Computed values

A carbon dopant on a nitrogen site (site 4 of 4) in Ge2SiN4 [R3m, rhombohedral] (12.5% C-doped) was studied in DFT-HSE06, where its calculated gap between the highest occupied and lowest unoccupied levels equals 0.000 eV. The (100) facet of Ga2Al3AsSb4 [Imm2, orthorhombic] (8.7 Å slab) was studied in DFT-PBE, where its ionization potential equals 4.73 eV. Within DFT-PBEsol, the (10-11) facet of C4Si [R-3m, rhombohedral] (7.1 Å slab) is found to have a vacuum work function of 5.54 eV. SeS3 [Im-3m, cubic] was studied in rev-vdW-DF2, where its electronic density of states near the Fermi level (within about 0.4 eV) equals 0.506 states/eV per atom. Within DFT (LDA), a neutral carbon-site vacancy (next to 1 Nb, 4 Ta and 1 Ti) in TiTaNbC3 [I4mm, tetragonal] (30-atom simulation cell, with respect to the elemental phases) is found to have a defect formation energy of 0.46 eV. The (11-20) surface of NiHgAl4 [R-3m] (8.3 Å film) was studied in DFT (LDA), where its vacuum work function equals 4.32 eV. Within DFT-PBEsol, a neutral niobium-site vacancy in YNbO4 (yttrium orthoniobate) [P2_1, monoclinic] (24-atom supercell) is found to have a net spin magnetisation per cell of 1 μ_B and a largest local spin magnetic moment μ_spin of 0.405 μ_B. A lead dopant on a gallium site in GaP (gallium monophosphide) [P3m1, trigonal] (1 of 18 replaced) was studied in MS2 (remark: doubtful: the moment doesn't fit the electron count, so bands are partly filled on this k-mesh), where its net spin magnetisation per cell equals 0.510 μ_B and its largest local spin magnetic moment μ_spin equals 0.044 μ_B. A nanosheet of Hf2ZrNb2S10 [Cm, monoclinic] (2-layer slab) was studied in DFT (LDA), where its vacuum work function equals 6.01 eV. Within SCAN, the (11-20) facet of ordered Cd0.2Zn0.8Se [R3m, rhombohedral] (8.1 Å slab) (remark: doubtful: it includes the strain energy of another functional's geometry) is found to have a surface formation energy of 0.38 J/m². Within DFT-PBE, Ta3NbAs4O20 [Pm] (remark: doubtful) is found to have an average electron effective mass of 0.87 m_e. Within SevenNet-l3i5 (machine-learned potential), the (010) surface of W3GeSi5 [Fmm2] (20.7 Å film) is found to have a surface formation energy of 1.68 J/m². ZrTiGe2Si2 [C2, monoclinic] was studied in DFT-PBEsol, where its lattice parameter a equals 5.017 Å, its lattice constant b equals 8.575 Å, its unit cell dimension c equals 5.077 Å and its interaxial angle β in the conventional cell equals 119.5 deg. The (11-20) surface of AlNbN2 [R-3m] (5.8 Å film) was studied in DFT-r2SCAN, where its mean nearest-neighbour (NN) spacing equals 1.965 Å, its vertical distance between the film's topmost and bottommost nuclei equals 4.303 Å and its separation of the closest pair of atoms equals 1.858 Å. A neutral tellurium-site vacancy (site 2 of 5) in ordered Cd0.8Zn0.2Te [Cm, monoclinic] (30-atom simulation cell, with respect to the elemental phases) was studied in TPSS (remark: doubtful: it includes the strain energy of another functional's geometry), where its defect formation energy equals 2.31 eV. Within PET-OMat-S+D3(BJ) (machine-learned potential), a bromine dopant on a selenium site (site 1 of 4) in ordered In0.75Ga0.25Se [P3m1, trigonal] (1 of 16 replaced) is found to have an energy of substitution of -0.02 eV. Within PET-OMat-S (machine-learned potential), FeTeSe [Pmn2_1, orthorhombic] is found to have a ΔEf of -0.25 eV/atom. Ta2NbC2Si [I4mm, tetragonal] was studied in DFT-PBE, where its electronic density of states near the Fermi level (within about 0.2 eV) equals 0.281 states/eV per atom. Within PBE+D3(BJ), In3GaSeS3 [Pm, monoclinic] is found to have a volumetric mass density of 4.745 g cm⁻³, a mean nearest-neighbour (NN) spacing of 2.485 Å, a lattice parameter a of 6.672 Å, a lattice constant b of 3.836 Å, a unit cell dimension c of 8.361 Å and an interaxial angle β in the conventional cell of 105.5 deg. TiCuSb [P6_3/mmc, hexagonal] was studied in vdW-DF-cx, where its electronic density of states near the Fermi level (within about 0.4 eV) equals 0.961 states/eV per atom. Within SevenNet-l3i5 (machine-learned potential), the (0001) facet of hexagonal lanthanum sesquioxide [P-3m1, trigonal] (6.0 Å slab) is found to have a surface formation energy of 0.63 J/m². RuCuAl4 [P4/nmm] was studied in DFT-PBE, where its electronic density of states near the Fermi level (within about 0.4 eV) equals 0.436 states/eV per atom. A nanosheet of Ni2SbPS6 [P31m, trigonal] (layer number N = 1) was studied in DFT-r2SCAN (remark: doubtful: it includes the strain energy of another functional's geometry), where its ΔEf equals -0.27 eV/atom. Within DFT-HSE06, InGa2N3 [P3m1, trigonal] is found to have a calculated maximum gap around the Fermi energy of 1.405 eV and a calculated gap between the highest occupied and lowest unoccupied levels of 1.405 eV. Within DFT (LDA), Sb2Ge2Se5 [P-3m1, trigonal] is found to have an incompressibility of 52 GPa. Within PBE+D3(BJ), the (100) facet of Na3LiAgCl3Br2 [Imm2, orthorhombic] (7.9 Å slab) is found to have a calculated electronic band gap of 2.39 eV. As substituting for Te (site 3 of 4) in WMoTe4 [P-3m1] (1 in 24) was studied in MACE-MPA-0 (machine-learned potential) (remark: doubtful: it includes the strain energy of another functional's geometry), where its energy of substitution equals 0.69 eV. Within PBE+D3(BJ), the (100) facet of In2GaP3 [I-4m2, tetragonal] (8.1 Å slab) (remark: doubtful: it includes the strain energy of another functional's geometry) is found to have a surface formation energy of 0.86 J/m². Within rev-vdW-DF2, a nanosheet of HfSnS3Se [Cm, monoclinic] (layer number N = 1) is found to have a ΔEf of -0.93 eV/atom. Au (gold) was studied in DFT-PBE, where its Poisson's ratio (Voigt–Reuss–Hill average) equals 0.436, its longitudinal wave speed cL in a polycrystal equals 3.017 km s⁻¹, its vt (polycrystal) equals 1.014 km s⁻¹, its ΘD (elastic) equals 131.2 K and its largest normal-mode wavenumber at the simulation cell's Brillouin-zone center equals 145.2 cm^-1. Experiment gives Au (Fm-3m) a Poisson's ratio of 0.42, a longitudinal speed of sound of 3.24 km/s (polycrystal, 295 K), a transverse speed of sound of 1200 m/s (293 K, hard drawn) and a Debye temperature of 175 K (Bloch-Grüneisen fit to resistivity). Within DFT-PBE, NiRu [R-3m, rhombohedral] is found to have a ΔEf of 0.16 eV/atom. Within DFT-PBEsol, the (010) facet of WPSb [Cmc2_1, orthorhombic] (18.1 Å slab) is found to have a calculated electronic band gap of 0.00 eV.